Simulation summary

Compound & Space group & System & measured & Functional & Remark & Result \\
\hline
Li2Ge2O5 & Ccc2 & on the lattice of Li2Si2O5 & - & PBEsol & - & mean electron mass 0.50 m_e \\
LiCH3O3 & Pna21 & - & - & r²SCAN+D3(BJ) & - & energy of formation -1.31 eV/atom \\
BiSbTe3 & R3m, No. 160 & -3% strain applied along the [11-20] axis & - & PBE+D3(BJ) & - & lattice constant c 30.35 Å; density 7.381 g/cm³; mean distance to the nearest neighbour 3.047 Å; shortest distance from Te to its first shell of neighbours 2.994 Å; longest distance from Te to its first shell of neighbours 3.228 Å; mean transverse strain 0.970 % \\
BaSrNiWO6 & F-43m & - & - & PBEsol & - & calculated band gap 0.90 eV \\
TaNbN2 & Pc, No. 7 & - & - & PBEsol & doubtful & hole mass (harmonic mean over directions) 0.785 m_e \\
AuPdIn8 & C222, No. 21 & - & - & PBE & - & calculated band gap 0.00 eV \\
breithauptite (NiSb) & - & -1% strain applied along the [0001] axis & unstrained NiSb (P63/mmc): volume = 17.28 Å³/atom (diffraction) & r2SCAN & - & volume 17.0 Å³/atom \\
Ga2SeS & - & nanosheet, biaxial strain ε∥ = -1% & - & HSE06@PBE & doubtful & electron affinity 3.41 eV \\
HfZr2MoN4 & C2/m, No. 12 & - & - & r2SCAN & - & density of states within about 0.2 eV of the Fermi level 0.171 states/eV per atom \\
ZrTi4N5 & R-3m, No. 166 & +1.6% biaxial strain parallel to (10-10) & - & PBE & - & lattice constant a 3.046 Å; lattice constant c 38.05 Å; density 5.674 g/cm³; mean distance to the nearest neighbour 2.147 Å; shortest distance from Zr to its first shell of neighbours 2.265 Å; longest distance from Zr to its first shell of neighbours 2.280 Å \\
InPN2 & P3m1 & on the lattice of InBN2 & - & PBEsol & - & density of states within about 0.2 eV of the Fermi level 0.439 states/eV per atom; mean Fermi velocity 3.273 10⁵ m/s \\
Sr2NbTiO6 & P4/mmm, No. 123 & +4.5% shear deformation between [110] and [001] & - & PET-OMat-S (machine-learned potential) & - & energy relative to the unstrained cell 6.482 meV/atom; shear stress 3.541 GPa \\
Li2RhGa & F-43m, No. 216 & - & - & optB88-vdW & - & lowest optical phonon at the zone centre (negative if imaginary) 172.5 cm⁻¹ \\
NaLiTe2 & P63/mmc, No. 194 & +0.75% biaxial strain parallel to (0001) & - & PBE & - & calculated band gap 0.00 eV \\
NbWZrS6 & - & nanosheet, same cell size and shape as NbWReS6 & - & PBE & - & density of states within about 0.2 eV of the Fermi level 0.421 states/eV per atom \\
InGaPAs & Pmm2, No. 25 & ε = +2.4% along [010], all other strain components zero & - & SevenNet-l3i5+D3(BJ) (machine-learned potential) & - & energy relative to the unstrained cell 4.547 meV/atom; uniaxial stress, positive in tension 2.490 GPa \\
LaYFe2O6 & P-3m1, No. 164 & - & - & SevenNet-l3i5 (machine-learned potential) & not the ground state & volume 13.8 Å³/atom \\
Cu2ClI & P3m1, No. 156 & - & - & GFN1-xTB (tight binding) & - & lowest optical phonon at the zone centre (negative if imaginary) 45.89 cm⁻¹ \\
Si2CGe & P-4m2, No. 115 & - & - & LDA & - & elastic constant C44 94.05 GPa; shear modulus (Hill average) 62.05 GPa; Young's modulus (Hill average) 160.7 GPa; Poisson's ratio (Hill average) 0.295; Vickers hardness (empirical estimate) 9.369 GPa \\
Fe5Co4Ni & P4/mmm, No. 123 & +0.5% biaxial strain parallel to (001) & - & PBEsol & - & strain normal to the (001) plane -0.685 % \\
HfTaV2Si4 & Pmmm & - & - & PBE & - & energy of formation -0.28 eV/atom \\
MoSSe & P3m1, No. 156 & - & - & optB88-vdW & - & elastic constant C44 14.03 GPa \\
FeO & Fm-3m & +0.8% biaxial strain in the (111) plane & - & PBEsol & - & net moment 2.00 μB/atom \\
Cs2Zn3N2Se & P6/mmm & - & - & PBE & - & calculated band gap 0.39 eV \\